First-principles data

Compound; Symmetry; System; Method; Computed energy gap [eV]; experimental value
(10-10)-oriented TaAgS2 surface; P6_3/mmc; 11.4 Å film; r²SCAN+D3(BJ)-ATM; 0.00; -
AlB2As3; I-4m2; (100) surface, 7.1 Å film; LDA; 0.00; -
(010)-oriented MgZn4O5 surface; Immm; 8.5 Å film; PBEsol; 1.21; Mg0.2Zn0.8O (wurtzite, P63mc): band gap 3.58 eV (film, 300 K, UV-Vis transmittance and reflectance)
InAlPSb; Cc; -; evGW0@r²SCAN; 1.73; -
Fr4HgAs2; C2/m; -; B3LYP; 1.08; -
NbRh2Al; -; (110) film, about 8 Å thick; HISS; 0.00; -
Cs2RuO2Cl4; I4/mmm; (100) surface, 7.2 Å film; HISS+SOC; 3.96; -
Ga5NPAs3; Cm; (010) surface, 7.6 Å film; WC; 1.39; -
Ba3Mg2In7; R-3m; -; PBEsol; 0.00; -
CoRh2Te4; -; (001)-oriented film, about 12 Å thick (on the ordered crystal's own axes), with S for the outermost Te; PBEsol; 0.00; -
(010)-oriented Ba2PtPd surface; P2_1/m; 9.2 Å film; PBEsol; 0.00; -
Zn8SeTe7; Pmm2; -; r²SCAN+D3(BJ)-ATM; 1.58; -